| compound | symmetry | method | result | experiment |
|---|---|---|---|---|
| titanium trisulphide (TiS3) | P2_1/m, #11 | HSE | theoretical direct band gap 1.10 eV | band gap = 0.9 eV (77 K, photocurrent spectroscopy) |
| BiSrS2F | P4/nmm, #129 | r2SCAN+rVV10 | theoretical direct band gap 1.00 eV | optical gap = 1.07 eV (at an unstated temperature, by optical absorption, on a powder) |
| rock-salt SrO | Fm-3m | r²SCAN | theoretical direct band gap 3.88 eV | smallest direct gap = 5.79 eV (at X, at an unstated temperature, by optical measurements, on a single crystal) |
| lead gallium oxide (PbGa2O4) | Ama2, #40 | HSE | theoretical direct band gap 4.80 eV; theoretical E_g (with SOC) 4.54 eV | - |
| barium zinc oxide (BaZnO2) | P3_121, #152 | HSE | theoretical direct band gap 3.96 eV; theoretical E_g (with SOC) 3.94 eV | - |
| cadmium zinc sulfide (Cd2ZnS3) | Imm2, #44 | HSE | theoretical direct band gap 2.37 eV; theoretical E_g (with SOC) 2.35 eV | - |
| potassium hafnium oxide (K2HfO3) | Pnma, #62 | GGA-PBEsol | theoretical direct band gap 3.69 eV | - |
| ordered Mg0.25Cd0.25Zn0.5S | I-4, #82 | HSE | theoretical direct band gap 3.23 eV | - |
| Cd3Te2S | Cc, #9 | HSE | theoretical direct band gap 1.49 eV; theoretical E_g (with SOC) 1.29 eV | - |
| AgHf2P3O12 | R-3c, #167 | HSE | theoretical direct band gap 5.77 eV; theoretical E_g (with SOC) 5.70 eV | - |
| InGeSe | R-3m, #166 | HSE | theoretical direct band gap 0.75 eV; theoretical E_g (with SOC) 0.72 eV | - |
| ordered W0.25Mo0.75Se2 | P-6m2, #187 | HSE | theoretical direct band gap 1.59 eV | - |
| rock-salt lead(II) telluride | Fm-3m, #225 | HSE | theoretical direct band gap 1.15 eV; theoretical E_g (with SOC) 0.19 eV | smallest direct gap = 0.32 eV (rocksalt, 300 K, direct), band gap = 0.19 eV (rock salt, 4 K, earlier experiment) |
| SrTa2Sb2O9 | Fmm2 | HSE | theoretical direct band gap 3.40 eV; theoretical E_g (with SOC) 3.02 eV | - |
| K2CaSe2O6 | R-3m, #166 | HSE | theoretical direct band gap 5.85 eV; theoretical E_g (with SOC) 5.79 eV | - |
| rosiaite-type strontium metaantimonate | - | HSE | theoretical direct band gap 5.06 eV; theoretical E_g (with SOC) 4.83 eV | band gap = 5.0 eV (powder, optical) |